DFT results

Task: estimate the HSE06@PBE result for a 3C-aluminum nitride(110) slab (d_slab = 7.7 Å).
Answer: calculated band-gap energy 3.6 eV
Measurements on bulk AlN (zincblende, F-43m) find a band gap of 5.34 eV.

Q: What does PBE0@PBE give for tungsten disulfide (P6₃/mmc)?
A: The calculated band-gap energy is 2.0 eV.
Experiment gives it a band gap of 1.4 eV (bulk, indirect).

Task: estimate the optB88-vdW result for a (110) film of SrF2 (about 8 Å thick, with Pb for the outermost Sr).
Answer: calculated band-gap energy 4.5 eV

Q: What does SCAN give for a WGeSi(110) slab (I4mm) (d_slab = 11.6 Å)?
A: The calculated band-gap energy is 0.0 eV.

Q: What does r2SCANh give for half-Heusler TiPdSn?
A: The calculated band-gap energy is 1.0 eV.

Task: estimate the rev-vdW-DF2 result for TaNb2N3 (Amm2).
Answer: calculated band-gap energy 0.0 eV

Task: estimate the HSE06 hybrid DFT result for MgZnSe₂ (R3m).
Answer: calculated band-gap energy 2.8 eV

Task: estimate the DFT (PBEsol) result for an Al₂PSb(112̄0) slab (P3m1) (d_slab = 6.1 Å).
Answer: calculated band-gap energy 0.5 eV

Task: estimate the DFT-LDA result for a MgAl₄(010) slab (P1̄) (d_slab = 14.1 Å).
Answer: calculated band-gap energy 0.0 eV

Q: What does r2SCAN+D3(BJ) give for the (110) surface of LaSO (Cmce) (5.4 Å film)?
A: The calculated band-gap energy is 2.5 eV.
When LaSO (Cmce) is measured, the optical gap is 2.56 eV (the onset of absorption within the sulphur pairs, at an unstated temperature, by diffuse reflectance, on a powder).

Q: What does DFT (PBEsol) give for a Ga₂Al₃As₅(112̄0) slab (Cm) (d_slab = 4.0 Å)?
A: The calculated band-gap energy is 1.7 eV.

Q: What does DFT-LDA give for InAlO₃ (R3)?
A: The calculated band-gap energy is 2.4 eV.

Q: What does HSE06@PBE give for a free-standing 2D crystal of Sn₂SiGeSe₆S₂?
A: The calculated band-gap energy is 0.9 eV.

Task: estimate the DFT (PBE) result for a lanthanum yttrium oxide(010) slab (P2₁/m) (d_slab = 3.8 Å).
Answer: calculated band-gap energy 3.1 eV

Q: What does SCAN give for a CaMg₂Bi₂(0001) slab (P3̄m1) (d_slab = 22.8 Å)?
A: The calculated band-gap energy is 0.8 eV.

Q: What does r2SCAN+rVV10 give for a Mn₃Ir(101̄0) slab (P6₃/mmc) (d_slab = 13.4 Å) (remark: doubtful)?
A: The calculated band-gap energy is 0.0 eV.
Measurements on bulk Mn3Ir (L12 (AuCu3 type), Pm-3m) find a band gap of 0 eV (metallic, no gap).

Q: What does DFT (PBE) give for Ta₃NbCr₂N₆ (P3)?
A: The calculated band-gap energy is 0.0 eV.

Task: estimate the DFT (PBE) result for a NbAl₅(101̄0) slab (P6₃22) (d_slab = 4.3 Å).
Answer: calculated band-gap energy 0.0 eV

Task: estimate the PBE0@PBE result for the (11-20) surface of wurtzite CdS (P63mc) (6.3 Å film).
Answer: calculated band-gap energy 3.6 eV
Measurements on bulk CdS (P63mc) find a band gap of 2.42 eV (bulk).

Task: estimate the DFT-LDA result for a (110)-oriented slab of Cr₂Al (~8 Å thick, outermost Al replaced by Mg).
Answer: calculated band-gap energy 0.0 eV

Task: estimate the HSEsol result for TaAsP (C2/m).
Answer: calculated band-gap energy 0.0 eV

Task: estimate the PBE+D3 result for a free-standing 2D crystal of InGaSSe (P3m1) (number of layers: 1).
Answer: calculated band-gap energy 1.4 eV

Q: What does DFT (PBE) give for the (100) surface of Pt2GeSi (Pmn21) (3.6 Å film)?
A: The calculated band-gap energy is 0.0 eV.

Task: estimate the DFT-LDA result for a NaCl-type tin(II) telluride(110) slab (d_slab = 4.5 Å).
Answer: calculated band-gap energy 0.8 eV
In experiments on bulk SnTe (Fm-3m), the band gap is 0.2 eV.